First-principles data

According to r²SCAN, Be2Sn2P3As in C2 (remark: without LO-TO splitting) has a highest zone-center phonon frequency of 563 cm⁻¹. According to MACE-MPA-0 (machine-learned potential), Cs4OBrI in I4mm has a formation energy of -1.49 eV per atom. At the GGA-PBEsol level, Ta₂AlC MAX phase in P6₃/mmc ((101̄0) plane strained biaxially by +2.4%) shows a volume of 14.5 Å³ per atom. At the BEEF-vdW level, rutile SnO2 in P42/mnm (+0.8% uniaxial strain along [110]) shows a volume of 12.8 Å³ per atom. Experiment gives unstrained SnO2 (P42/mnm) a volume of 11.92 Å³/atom (diffraction).